Simulation summary

| Compound | Symmetry | measured | Theory | Remark | Result |
|---|---|---|---|---|---|
| FeB-type MnB | Pnma | saturation moment per atom 0.96 μB (0 K) | r²SCAN | - | highest magnetic moment on any atom 2.15 Bohr magnetons; magnetic polarization J 1.46 T; absolute spin polarisation at the Fermi level 27 %; energy change from FM to the most stable non-FM ordering 114 meV per magnetic atom |
| triclinic Ca₈La₈Mn₇Fe₈SiO₄₈ | P1, #1 | - | r2SCAN+U | - | highest magnetic moment on any atom 3.92 Bohr magnetons; magnetic polarization J 0.79 T; energy change from FM to the most stable non-FM ordering 6 meV per magnetic atom |
| trigonal NiGeTeO₆ | P3̄1c, #163 | - | r2SCAN+U | - | highest magnetic moment on any atom 1.76 Bohr magnetons; magnetic polarization J 0.00 T; energy change from FM to the most stable non-FM ordering -6 meV per magnetic atom |
| tetragonal ThUCu₄Si₄ | P4/mmm, #123 | - | r²SCAN | the magnetic order is undecided | highest magnetic moment on any atom 2.43 Bohr magnetons; magnetic polarization J 0.00 T; absolute spin polarisation at the Fermi level 0.00 %; energy change from FM to the most stable non-FM ordering 0.0 meV per magnetic atom |
| Ba3MoN3 | R-3 | - | r²SCAN | the magnetic order is undecided | highest magnetic moment on any atom 0.03 Bohr magnetons; magnetic polarization J 0.02 T; absolute spin polarisation at the Fermi level 6 % |
| cubic Gd₂Hf₂O₇ (gadolinium hafnate) | Fd3̄m, #227 | - | HSE06 | - | highest magnetic moment on any atom 6.87 Bohr magnetons; magnetic polarization J 0.00 T; energy change from FM to the most stable non-FM ordering -1 meV per magnetic atom |
| Cs₂NaMoCl₆ double perovskite | Fm3̄m, #225 | - | r2SCAN+U+rVV10 | - | highest magnetic moment on any atom 2.15 Bohr magnetons; magnetic polarization J 0.00 T; energy change from FM to the most stable non-FM ordering -2 meV per magnetic atom |
| hexagonal ScFeGe | P6̄2m, #189 | ordered moment 0.53 μB (for Fe, at 4 K, by neutron diffraction, on a single crystal) | r²SCAN | - | highest magnetic moment on any atom 2.79 Bohr magnetons; magnetic polarization J 0.00 T; absolute spin polarisation at the Fermi level 0.00 %; energy change from FM to the most stable non-FM ordering -9 meV per magnetic atom |
| rhombohedral CeNdS₂ | R3̄m, #166 | - | r2SCAN+rVV10 | 4f moments left out | highest magnetic moment on any atom 1.00 Bohr magnetons; magnetic polarization J 0.00 T; absolute spin polarisation at the Fermi level 0.00 % |
| orthorhombic Sc₃Se | Cmcm, #63 | - | r2SCAN+rVV10 | the magnetic order is undecided | highest magnetic moment on any atom 0.19 Bohr magnetons; magnetic polarization J 0.00 T; absolute spin polarisation at the Fermi level 0.00 %; energy change from FM to the most stable non-FM ordering -1 meV per magnetic atom |
| rhombohedral Bi₂FeGaO₆ | R3, #146 | - | r2SCAN+U | - | highest magnetic moment on any atom 3.94 Bohr magnetons; magnetic polarization J 0.00 T; energy change from FM to the most stable non-FM ordering -17 meV per magnetic atom |
| orthorhombic La₉Ni₅O₁₉ | Imma, #74 | - | r²SCAN | - | highest magnetic moment on any atom 1.49 Bohr magnetons; magnetic polarization J 0.00 T; absolute spin polarisation at the Fermi level 0.00 %; energy change from FM to the most stable non-FM ordering -70 meV per magnetic atom |
| Be15CoO16 | Cm | - | r²SCAN | the magnetic order is undecided | highest magnetic moment on any atom 2.35 Bohr magnetons; magnetic polarization J 0.15 T; energy change from FM to the most stable non-FM ordering 0.0 meV per magnetic atom |
| monoclinic Li₄Cu₃Ni₃Te₂O₁₆ | C2, #5 | - | r²SCAN | - | highest magnetic moment on any atom 1.71 Bohr magnetons; magnetic polarization J 0.00 T; energy change from FM to the most stable non-FM ordering -18 meV per magnetic atom |
| tetragonal Cs₃MnCl₅ | I4/mcm, #140 | - | r2SCAN+U+rVV10 | the magnetic order is undecided | highest magnetic moment on any atom 4.30 Bohr magnetons; magnetic polarization J 0.00 T; energy change from FM to the most stable non-FM ordering 0.0 meV per magnetic atom |
| monoclinic divanadium trioxide | - | ordered moment 1.2 μB (monoclinic, for V, antiferromagnetic phase) | r2SCAN+U+rVV10 | the magnetic order is undecided | highest magnetic moment on any atom 1.45 Bohr magnetons; magnetic polarization J 0.00 T |
| monoclinic In₇Ga₈Al₁₆WO₄₈ | C2, #5 | - | r²SCAN | the magnetic order is undecided | highest magnetic moment on any atom 1.48 Bohr magnetons; magnetic polarization J 0.04 T; energy change from FM to the most stable non-FM ordering 0.0 meV per magnetic atom |
| triclinic Hg₈Cd₇WTe₈S₈ | P1, #1 | - | r2SCAN+rVV10 | - | highest magnetic moment on any atom 0.79 Bohr magnetons; magnetic polarization J 0.02 T |
| triclinic Ba₇TiW₈O₃₂ | P1, #1 | - | B3LYP | the magnetic order is undecided | highest magnetic moment on any atom 1.40 Bohr magnetons; magnetic polarization J 0.03 T |
| rhombohedral Zn₇Ni₈TiO₁₆ | R3̄m, #166 | - | r2SCAN+U | the magnetic order is undecided | highest magnetic moment on any atom 1.69 Bohr magnetons; magnetic polarization J 0.07 T; absolute spin polarisation at the Fermi level 88 %; energy change from FM to the most stable non-FM ordering -4 meV per magnetic atom |
| orthorhombic Ca₂₃Ge₄VO₃₂ | Cmmm, #65 | - | HSE06 | the magnetic order is undecided | highest magnetic moment on any atom 2.31 Bohr magnetons; magnetic polarization J 0.04 T |
| monoclinic Ni₂V₄O₉ | Cc, #9 | - | r2SCAN+rVV10 | - | highest magnetic moment on any atom 1.55 Bohr magnetons; magnetic polarization J 0.16 T; energy change from FM to the most stable non-FM ordering -43 meV per magnetic atom |
| CeRu4Sb12 | Im-3 | - | r²SCAN | - | highest magnetic moment on any atom 1.04 Bohr magnetons; magnetic polarization J 0.00 T; absolute spin polarisation at the Fermi level 0.00 %; energy change from FM to the most stable non-FM ordering -11 meV per magnetic atom |
| cubic Pd₇Au | Fm3̄m, #225 | - | r²SCAN | - | highest magnetic moment on any atom 0.37 Bohr magnetons; magnetic polarization J 0.21 T; absolute spin polarisation at the Fermi level 49 %; energy change from FM to the most stable non-FM ordering 6 meV per magnetic atom |
| Mn2FeSi | F-43m | - | r²SCAN | - | highest magnetic moment on any atom 2.96 Bohr magnetons; magnetic polarization J 0.52 T; absolute spin polarisation at the Fermi level 100 % |
| monoclinic Ca₈BiMo₁₅O₃₂ | C2/m, #12 | - | r2SCAN+U | - | highest magnetic moment on any atom 1.74 Bohr magnetons; magnetic polarization J 0.05 T; energy change from FM to the most stable non-FM ordering -87.7 meV per magnetic atom |
| trigonal Co₆H | P3̄1m, #162 | - | r²SCAN | - | highest magnetic moment on any atom 1.79 Bohr magnetons; magnetic polarization J 1.84 T; absolute spin polarisation at the Fermi level 65 %; energy change from FM to the most stable non-FM ordering 137 meV per magnetic atom |
| monoclinic CaLaFeCrO₆ | Pc, #7 | - | r²SCAN | - | highest magnetic moment on any atom 3.79 Bohr magnetons; magnetic polarization J 0.00 T; energy change from FM to the most stable non-FM ordering -38 meV per magnetic atom |
| FeGa | P4/mmm | - | r2SCAN+rVV10 | - | highest magnetic moment on any atom 2.59 Bohr magnetons; magnetic polarization J 0.00 T; absolute spin polarisation at the Fermi level 0.00 %; energy change from FM to the most stable non-FM ordering -139 meV per magnetic atom |
| tetragonal MgV₂Ga₄ | I4/mmm, #139 | - | r²SCAN | - | highest magnetic moment on any atom 1.85 Bohr magnetons; magnetic polarization J 0.00 T; absolute spin polarisation at the Fermi level 0.00 %; energy change from FM to the most stable non-FM ordering -218 meV per magnetic atom |
| alpha-cobalt metal | P6₃/mmc, #194 | ordered moment 1.71 μB (powder, for Co), saturation magnetisation 1.81 T (0 K) | r²SCAN | - | highest magnetic moment on any atom 1.89 Bohr magnetons; magnetic polarization J 1.92 T; absolute spin polarisation at the Fermi level 68 %; energy change from FM to the most stable non-FM ordering 141 meV per magnetic atom |
| triclinic Ca₁₂V₇WO₃₂ | P1, #1 | - | r²SCAN | the magnetic order is undecided | highest magnetic moment on any atom 0.66 Bohr magnetons; magnetic polarization J 0.02 T; energy change from FM to the most stable non-FM ordering 0.0 meV per magnetic atom |